Calculated properties

At the optB88-vdW level, L10 AuCu in P4/mmm (-1.5% biaxial strain in the (100) plane) shows a V/N of 15.0 Å3/atom. Measurements on unstrained AuCu (P4/mmm) find a volume of 14.39 Å³/atom (diffraction).
According to r²SCAN+D3(BJ), Xe in Im-3m, No. 229 has a V/N of 62.9 Å3/atom.
According to SevenNet-l3i5 (machine-learned potential), Ac2SeTeF2 in P-3m1, No. 164 has a V/N of 25.2 Å3/atom.
According to r2SCAN, the lithium calcium silver chloride LiCa2AgCl6 in R3, No. 146 (at 0.5 GPa) has a m_e* of 0.53 m₀.
According to HSE06+D3, γ-GaSe in R3m, No. 160 has a theoretical minimum vertical band gap of 1.890 eV and an orientationally averaged effective hole mass (harmonic average) of 0.347 m₀. Experimentally, GaSe (R3m) has a band gap of 2.1 eV (Photoluminescence). Experimentally, GaSe (phase not stated) has a hole mass of 0.5 m_e (density-of-states, approximate value, p-type, Hall constant).
According to HSEsol, the lithium lanthanum iron oxide LiLa2FeO6 in R-3, No. 148 (-1% (11-20) biaxial strain) (remark: not the ground state) has an orientationally averaged effective hole mass (harmonic average) of 1.379 m₀ and a highest spin moment of any atom of 2.683 μ_B.
According to r2SCAN, the Ti-Co-Cu-Ni compound TiCoCuNi in F-43m, No. 216 (lattice fixed to that of TiCoCuAl) (remark: doubtful) has a total magnetic moment per atom of 0.28 μB/atom.
According to SevenNet-0 (machine-learned potential), the Sc-Ga compound Sc3Ga in Immm, No. 71 has a VRH shear modulus G of 16.36 GPa, a Young's modulus (Voigt–Reuss–Hill average) of 45.15 GPa, an energy difference ΔE with respect to the P63/mmc phase of 1.73 meV/atom, a Poisson's ratio from the Hill-averaged bulk and shear moduli of 0.380, a polycrystalline longitudinal elastic wave velocity v_l of 4.633 km s⁻¹ and a S-wave velocity of the polycrystalline material of 2.042 km s⁻¹.
At the PBEsol level, the Mn-Pd compound MnPd in P4/mmm, No. 123 (+3% (001) biaxial strain) (remark: not the ground state) shows a cell parameter a of 2.997 angstrom, a mass per unit volume of 9.275 g/cm³, an average nearest-neighbor distance of 2.660 angstrom, a minimum first-shell distance around Pd of 2.660 angstrom, a d_max from Pd to its first coordination shell of 2.997 angstrom and an out-of-plane strain normal to (001) of -5.405 %. Experimentally, unstrained MnPd (P4/mmm) has a = 2.877, c = 3.585 Å (diffraction).
At the r²SCANh level, Ga2Se2Te in I41md, No. 109 (-0.75% (001) biaxial strain) shows a theoretical bandgap energy of 2.65 eV.
At the r2SCAN level, the tungsten hafnium tantalum carbide W3Hf2Ta3C8 in P2/m, No. 10 shows a V/N of 11.1 Å3/atom.
At the r2SCAN level, Li4SnSiS6 in Cm (remark: doubtful) shows a m_e* of 0.43 m₀.
According to HSE06, CoSi in C2/m has a theoretical bandgap energy of 0.00 eV.
According to PBEsol, Pd2AuCuSn4 in P-31m has a ΔE_f of -0.35 eV atom⁻¹.
At the r2SCAN level, the K-Cu-Bi compound KCu4Bi3 in P4/mmm, No. 123 shows an average DOS within approximately ±0.2 eV of the Fermi level of 0.244 states/eV per atom.
At the B3LYP level, Ni2In-type SrF2 in P63/mmc shows a theoretical bandgap energy of 8.44 eV.
At the PBEsol level, the Co-Pd-Al compound CoPd6Al in P4/mmm, No. 123 (remark: not the ground state; doubtful) shows an average DOS within approximately ±0.4 eV of the Fermi level of 1.106 states/eV per atom.
According to HSE06, Zn2Hg2SSe3 in R3m has a theoretical minimum vertical band gap of 0.685 eV.
At the r²SCAN+rVV10 level, Ru2As2TeSe in P-1, No. 2 shows a theoretical bandgap energy of 0.95 eV.
According to rVV10, C18H4I4N4S4 in P-1, No. 2 (at 6 GPa) (remark: doubtful) has a m_e* of 0.74 m₀.
According to BEEF-vdW, the yttrium nickel aluminum silicide Y2Ni4AlSi3 in P-4m2, No. 115 (+0.8% (001) biaxial strain) has a V/N of 15.4 Å3/atom.
At the r2SCAN level, the Hf-Pd compound Hf9Pd11 in I4/m, No. 87 shows an average DOS within approximately ±0.4 eV of the Fermi level of 0.640 states/eV per atom.
At the r2SCAN level, the Cr-Tl-Ga compound Cr4TlGa in P4/nmm, No. 129 (remark: doubtful: the cells may be in different spin or electronic states, so their differences needn't come from the stated change) shows an average DOS within approximately ±0.4 eV of the Fermi level of 0.536 states/eV per atom.
According to PBEsol, Rb2Ge2PAs in P3m1, No. 156 has a V/N of 27.3 Å3/atom.